When tetragonal SnSrNb2O6 [No. 123] is calculated with PBE+rVV10L, the density of states within about 0.2 eV of the Fermi level is 0.346 states/eV per atom.

We ran GGA-PBEsol on trigonal GeSi4C [No. 156] (-1% biaxial strain in the (0001) plane) and found that its density of states within about 0.2 eV of the Fermi level is 0.159 states/eV per atom, its energy relative to the unstrained cell is 2.077 meV/atom and its mean in-plane stress, positive in tension is -1.829 GPa.

When tetragonal HfCrNbN3 [No. 107] (on the lattice of HfTiNbN3) is calculated with GGA-PBE, the density of states within about 0.2 eV of the Fermi level is 0.399 states/eV per atom, the spin polarisation near the Fermi level is 10.60 %, the largest spin moment on one atom is 2.441 μB, the Drude plasma energy (mean over directions) is 6.069 eV, the Drude plasma energy (in the basal plane) is 7.299 eV and the resistivity times mean free path, ρλ (mean over directions) is 9.431 10⁻¹⁶ Ω m².

We ran GGA-PBEsol on tetragonal MgAlSi [No. 129] (on the lattice of NaAlSi) and found that its density of states within about 0.2 eV of the Fermi level is 0.380 states/eV per atom.

When hexagonal NbSnSe2Te2 [No. 187] (at 3 GPa) is calculated with GGA-PBEsol, the density of states within about 0.2 eV of the Fermi level is 0.502 states/eV per atom.

We ran TPSS on monoclinic Mo3GeSi5 [No. 8] and found that its density of states within about 0.2 eV of the Fermi level is 0.090 states/eV per atom.

We ran LDA on monoclinic GaBSb2 [No. 12] and found that its density of states within about 0.2 eV of the Fermi level is 0.398 states/eV per atom.

When B20 manganese monosilicide is calculated with revTPSS, the density of states within about 0.2 eV of the Fermi level is 0.517 states/eV per atom, the spin polarisation near the Fermi level is -72.78 % and the largest spin moment on one atom is 1.059 μB. Experiment gives MnSi (P213) an ordered moment of 0.4 μB (cubic B20, for Mn, 0 K).

We ran BLYP on hexagonal CoRu [No. 194] and found that its density of states within about 0.2 eV of the Fermi level is 1.457 states/eV per atom, its spin polarisation near the Fermi level is -13.51 %, its shear modulus (Hill average) is 105.9 GPa, its Young's modulus (Hill average) is 274.1 GPa, its elastic constant C11 is 376.1 GPa and its elastic constant C12 is 167.8 GPa.

When tetragonal La2AuAgSb4 [No. 115] is calculated with WC, the density of states within about 0.2 eV of the Fermi level is 0.277 states/eV per atom.

We ran r²SCAN on AlB2-type yttrium diboride (-3% uniaxial strain along [11-20]) and found that its density of states within about 0.2 eV of the Fermi level is 0.294 states/eV per atom, its mean Fermi velocity is 6.532 10⁵ m/s, its energy relative to the unstrained cell is 13.02 meV/atom and its uniaxial stress, positive in tension is -11.52 GPa.

We ran GGA-PBEsol on tetragonal Pt2Cu2Al [No. 139] and found that its density of states within about 0.2 eV of the Fermi level is 0.220 states/eV per atom.

When orthorhombic In2PSb [No. 21] (on the lattice of In2AsSb) is calculated with GGA-PBEsol, the density of states within about 0.2 eV of the Fermi level is 0.442 states/eV per atom and the mean Fermi velocity is 8.866 10⁵ m/s.

We ran GGA-PBEsol on cubic MoPtSi [No. 216] (on the lattice of MoNiSi) and found that its density of states within about 0.2 eV of the Fermi level is 0.888 states/eV per atom and its mean Fermi velocity is 3.183 10⁵ m/s.

When GaAlNSb [P3m1] is calculated with r2SCAN+rVV10 (remark: doubtful), the density of states within about 0.2 eV of the Fermi level is 0.266 states/eV per atom and the mean Fermi velocity is 8.344 10⁵ m/s.

We ran r²SCAN on B1 hafnium nitride (-0.5% biaxial strain in the (001) plane) and found that its density of states within about 0.2 eV of the Fermi level is 0.289 states/eV per atom and its mean Fermi velocity is 11.30 10⁵ m/s.